DFT results

Calculations on GeSi9 (R3m) with SevenNet-0 (machine-learned potential) yield a formation energy of 0.0 eV/atom.
With GW (G0W0@PBE), we obtain for SnGe3Se2S2 (Pm) (under biaxial strain of +3% in the (001) plane) a theoretical energy band gap of 1.4 eV.
Calculations on GaAl4P4As (R3m) (at 4 gigapascals) with r2SCAN yield a min. optical phonon freq. at Γ (imag. as negative) of 59.24 cm⁻¹, an orientationally averaged electronic relative permittivity εr,∞ of 7.821, a long-wavelength index of refraction (isotropic average) of 2.797 and a refractive index difference ne − no of -0.005.
Calculations on cubic potassium hexafluorosilicate (Fm-3m) (+1.6% [001] uniaxial strain) with PBE+D3 (remark: doubtful) yield a hole effective mass (harmonic mean over directions) of 5.373 m_0.
With r2SCAN, we obtain for chalcopyrite silver gallium telluride a bulk modulus B0 of 47 GPa. Experiment gives it a bulk modulus of 35.7 GPa (chalcopyrite).
Calculations on YVO3 (Imma) with PBEsol yield a DOS within ~0.2 eV of EF of 0.533 states/eV per atom, a near-EF spin polarization of 98.47 % and a largest on-site spin moment of 1.761 μ_B. In the lab, YVO3 (low-temperature perovskite phase (below 75 K), Pnma) shows an ordered moment of 1.72 μB (single crystal, for V, neutron diffraction magnetic refinement).
Calculations on Fe2Co2N (P4/mmm) (at 7.5 GPa) with vdW-DF-C09 yield a theoretical energy band gap of 0.0 eV.
With TPSS, we obtain for Ba3ZrRuSnO9 (Amm2) a magnetic moment per atom of 0.1 μB per atom.
Calculations on Fe4RhCo3 (P4/mmm) with PBEsol yield an atomic volume of 12 A^3/atom.
Calculations on ordered Cd0.75Hg0.25S (P3m1) with Stillinger-Weber (force field) yield an atomic volume of 25 A^3/atom.
With WC, we obtain for ordered CdSe0.5Te0.5 (R3m) (remark: doubtful: the gap is so narrow that the bands may be crossed or inverted) a theoretical energy band gap of 0.0 eV.
With PBE+D3(BJ), we obtain for AuAgO8Br2 (R3m) (at 1.5 gigapascals) (remark: doubtful: the gap is so narrow that the bands may be inverted) an electron effective mass m* of 0.14 m_0.
With r2SCAN, we obtain for silver bismuth sulfide (R-3m) (+3.6% [11-20] uniaxial strain) a theoretical smallest direct gap of 1.388 eV.
With PBE, we obtain for FeIr2Ni (P4/mmm) (remark: not the ground state) an atomic volume of 13 A^3/atom.
With PBEsol, we obtain for CdMg2ZnTe4 (P-42m) an atomic volume of 32 A^3/atom.
With MACE-MPA-0 (machine-learned potential), we obtain for SrAg2Si2 (I4/mmm) an atomic volume of 21 A^3/atom. In experiments on it, the volume is 20.11 Å³/atom (diffraction).